Ca2SiS4 (P21/m) by HSE06 → theoretical bandgap energy 3.58 eV
Co4Cu5Ni (P2/m), +1.6% [100] uniaxial strain by r2SCAN → net magnetization 0.79 μ_B/atom
SrHfP2O8 (P-3m1) by BEEF-vdW → theoretical bandgap energy 4.38 eV
UAu2Sn (R-3m), +1.5% uniaxial strain along [1-100] by PBEsol → c 11.97 Å, density ρ 14.86 g/cm3, mean NN distance 2.985 Å, shortest bond length from Au to its first coordination sphere 2.978 Å, maximum distance from Au to its first-shell neighbors 3.040 Å, average transverse strain -0.615 %
PNO2H6 (C2/m) by rev-vdW-DF2 (remark: doubtful) → average volume per atom 8.6 Å³ per atom [experimental value: PNO2H6 (Cmme): volume = 8.51 Å³/atom (diffraction)]
Sc3CP (Cmcm) by HSE06 (remark: without LO-TO splitting) → highest phonon wavenumber at q = 0 (without LO–TO splitting) 511 cm^-1
C10H6O2 (P-1) by HSE06+D3 → theoretical Eg (direct) 3.832 eV
Sr10N4SeS3 (P1), -2% biaxial strain in the (010) plane by PET-OMAD-S (machine-learned potential) → average volume per atom 24.1 Å³ per atom
TaFe (Pm-3m), spins parallel by PBEsol+SOC → density of states N(E) averaged over approximately EF ± 0.4 eV 0.832 states/eV per atom, highest spin moment of any atom 1.112 Bohr magnetons, largest orbital moment magnitude on any atom 0.040 Bohr magnetons
In2Se (P63/mmc) by SCAN → theoretical bandgap energy 0.00 eV
Pd6CoIn2 (C2/m) by PET-OMat-S (machine-learned potential) → formation energy from the elements -0.27 eV/atom
Ba4AgAuO6 (Cmcm), at 20 GPa by r2SCAN → orientationally averaged effective hole mass (harmonic average) 0.608 mₑ
Al2PAs (R3m), (10-10) in-plane biaxial strain of -2.4% by PET-OMAD-S (machine-learned potential) → average volume per atom 21.0 Å³ per atom
C6H18N8O6S2 (P-1) by HSE06+D3 → theoretical Eg (direct) 4.340 eV
V2SSe3 (Pmn21), using the Sn2SSe3 cell parameters by SCAN+rVV10 → theoretical bandgap energy 0.00 eV
Co6PdNi (Pmm2) by PBEsol → net magnetization 1.35 μ_B/atom